First-principles data

Compound; Space group; System; Functional; Remark; Highest Γ-point phonon frequency [cm^-1]; measured
LuAgP2; P4/nmm; -; MACE-MPA-0 (machine-learned potential); without LO-TO splitting; 266; -
LiBrF6; R-3m, no. 166; -; DFT (LDA); without LO-TO splitting; 583; -
RbPH; P1, no. 1; -; SevenNet-0 (machine-learned potential); "doubtful: it relaxed to a cell whose proportions differ from the given one's by over 8%; without LO-TO splitting"; 2253; -
Cs3RbGa4H4; Pm, no. 6; -; SevenNet-0 (machine-learned potential); without LO-TO splitting; 1547; -
In6P2AsSb3; P3m1, no. 156; -; SevenNet-l3i5 (machine-learned potential); without LO-TO splitting; 301; -
Cs2La2OSe3; P3m1; -; DFT-PBEsol; without LO-TO splitting; 299; -
C8H10; Pbca, no. 61; ε_biax = -4.5% in the (100) plane; PET-OMat-S+D3(BJ) (machine-learned potential); "doubtful: it relaxed to a cell whose proportions differ from the given one's by over 8%; without LO-TO splitting"; 3362; -
CoCu7; P-6m2, no. 187; -; SevenNet-l3i5 (machine-learned potential); without LO-TO splitting; 273; -
Pd2Au2In3Sn; Pmm2, no. 25; -; PET-OMat-S (machine-learned potential); without LO-TO splitting; 161; -
Au4AgGa; Cmmm; -; MACE-MPA-0 (machine-learned potential); without LO-TO splitting; 142; -
Hf6IrCo; I4/mmm; -; MACE-MPA-0 (machine-learned potential); without LO-TO splitting; 129; -
Mg3Hg2Se2Te3; Imm2, no. 44; -; DFT (r2SCAN); without LO-TO splitting; 292; -
Mn2IrNi3Ga2; P-4m2, no. 115; -; DFT-PBEsol; without LO-TO splitting; 276; -
FeIr8; I4/mmm, no. 139; -; PET-OMat-S (machine-learned potential); without LO-TO splitting; 202; -
InAlPSb; P21/m, no. 11; -; hybrid DFT (HSE06); without LO-TO splitting; 403; -
B1 magnesium sulfide; -; -; DFT-PBEsol; without LO-TO splitting; 245; highest zone-centre phonon 240 cm⁻¹ (infrared spectroscopy)
InCuAl2O4; P-6m2, no. 187; -0.75% [11-20] uniaxial strain; PET-MAD-S 1.6 (machine-learned potential); without LO-TO splitting; 776; -
Cu3BS4; I-42m; -; PET-OMat-S (machine-learned potential); without LO-TO splitting; 590; -
MgIrNiGa; F-43m, no. 216; -; vdW-DF-C09; without LO-TO splitting; 340; -
Zr2NbMn2; Immm; -; PET-OMat-S (machine-learned potential); without LO-TO splitting; 258; -
LiYNiSn; F-43m, no. 216; -; DFT-PBEsol; without LO-TO splitting; 373; -
GeSiO4; I41md, no. 109; ε_biax = +1.5% in the (001) plane; DFT (r2SCAN); without LO-TO splitting; 886; -
ZnAl4Sb4Te; R3m, no. 160; -; PET-OMAD-S (machine-learned potential); without LO-TO splitting; 329; -
La2AlGaO6; R-3; -; SevenNet-0 (machine-learned potential); without LO-TO splitting; 692; -
Hg3Zn5S6Te2; P3m1; -; Stillinger-Weber (force field); without LO-TO splitting; 439; -
Ti2SiSbTe2; P-4m2, no. 115; -; DFT (LDA); without LO-TO splitting; 293; -
Ni3Zn3Ga2; Pmmm, no. 47; -; MACE-MPA-0 (machine-learned potential); without LO-TO splitting; 225; -
RbCoO6Br; P312, no. 149; -; MACE-MPA-0 (machine-learned potential); without LO-TO splitting; 581; -
Lu2SnO; P4/nmm, no. 129; -; SevenNet-0 (machine-learned potential); without LO-TO splitting; 351; -
Sn3Ge4SeTe6; C2/m; -; PET-OMat-S (machine-learned potential); without LO-TO splitting; 133; -
La2AgSi2; C2/m, no. 12; -; PET-OMAD-S (machine-learned potential); without LO-TO splitting; 381; -
HfNi4Hg; F-43m, no. 216; -; hybrid DFT (HSE06); without LO-TO splitting; 355; -